DFT results

PtHgSeTe in P4/mmm by PET-OMAD-S (machine-learned potential) (remark: without LO-TO splitting) => top optical phonon 180 cm⁻¹
Cr$_{9}$FeSi$_{6}$ in I4/m by DFT-PBE => net moment 0.7 μB per atom
MnAu in Pm-3m by DFT-r2SCAN (remark: not the ground state) => density of states within about 0.2 eV of the Fermi level 0.411 states/eV per atom, mean Fermi velocity 9.550 10⁵ m/s, spin polarisation near the Fermi level -32.82 %, largest spin moment on one atom 4.167 μB [measured: MnAu (distorted CsCl type, P4/mmm): ordered moment 3.5 μB (for Mn)]
VCr3N4 in Pmmm by DFT-PBE (remark: not the ground state; doubtful) => lattice constant a 2.950 Å, lattice constant b 4.145 Å, lattice constant c 5.822 Å, density 6.134 g/cm³, mean distance to the nearest neighbour 2.058 Å
Zr2InC MAX phase in P63/mmc, +1.5% biaxial strain in the (0001) plane by MACE-MPA-0 (machine-learned potential) => energy relative to the unstrained cell 6.560 meV/atom, mean in-plane stress, positive in tension 3.689 GPa
LaIn$_{3}$Si$_{2}$ in P6/mmm by PET-OMAD-S (machine-learned potential) => energy of formation 0.0 eV per atom
NiAs-type chromium monoantimonide, +1.2% biaxial strain parallel to (10-10) by DFT-PBEsol => volume 20 Å³ per atom [measured: unstrained CrSb (P63/mmc): volume 19.88 Å³/atom (diffraction)]
TaHfCN in P3m1 by DFT-PBEsol => calculated band gap 0.0 eV